Compound  Symmetry  Theory  Remark  Result  measured
ZnGa2SiP4  I-42m  r²SCAN+rVV10  -  formation energy -0.5 eV per atom  -
orthorhombic B4CoEr  Pbam  r²SCAN  4f moments left out; the magnetic order is undecided  magnetic moment per atom 0.0 μ_B/atom  -
tetragonal CdGeLi2O4  I-42m  r²SCANh  -  formation energy -1.9 eV per atom  -
hexagonal Al3Ge2NiSm3  P-62m  r²SCAN  -  shear modulus G 56.4 GPa; E-modulus 140 GPa  -
tetragonal samarium ditelluride  P4/nmm  r²SCAN+rVV10  -  density 7.48 g/cm^3; density of states at the Fermi level 0.18 per eV per atom  -
ZrTiFe2Sb2  P-4m2  r²SCAN+rVV10  -  formation energy -0.4 eV per atom  -
RhP2O7  P21  r²SCAN  -  magnetic moment per atom 0.0 μ_B/atom  -
SrSi2  P63/mmc  r²SCAN  -  formation energy -0.4 eV per atom  SrSi2 (I41/amd): formation enthalpy -120.9 kJ/mol (298 K, Knudsen effusion mass spectrometry and weight loss)
cubic AlAuHf  F-43m  r²SCAN+rVV10  -  formation energy -0.6 eV per atom  -
orthorhombic BeCuLuS3  Cmc21  r²SCAN  -  formation energy -1.4 eV per atom  -
CsRbO  F-43m  AFQMC on cohesion (against r²SCAN+rVV10)  -  change in cohesive energy on going from DFT to auxiliary-field QMC -0.10 eV per atom  -
orthorhombic Al2Bi2O9V2  Pbam  r²SCAN  -  atomic volume 13 Å³/atom  -